DFT results

Formula, Space group, System, Method, Remark, Result, lab value
VTe2, R3m, -, rVV10, -, net magnetic moment μ 0.3 Bohr magnetons per atom, -
strontium indium gallium selenide SrInGaSe4, "I222, no. 23", -, GGA-PBEsol, -, bulk modulus B0 32 GPa, -
HfTiSn2C4, P3m1, -3% biaxial strain in the (11-20) plane, DD-RSH-CAM+SOC, -, theoretical minimum direct band gap 2.013 eV, -
SiGe, "P-6m2, no. 187", at 6 GPa, HSE, -, theoretical minimum direct band gap 1.371 eV, -
SiO2, P21/c, -1.6% biaxial strain in the (001) plane, GGA-PBEsol, -, volume per atom 15 Å³ per atom, unstrained SiO2 (P3221): volume = 13.03 Å³/atom (diffraction)
rubidium scandium telluride RbScTe2, "R-3m, no. 166", -, GGA-PBEsol, doubtful, static dielectric constant ε0 16, -
W3Mo3Ru2 intermetallic, "P-4m2, no. 115", -, SOGGA, -, density of states within about 0.2 eV of the Fermi energy 1.034 states/eV per atom, -
MgCd2ZnSe4, P-42m, -, PET-OMAD-S (machine-learned potential), -, bulk modulus B0 52 GPa, -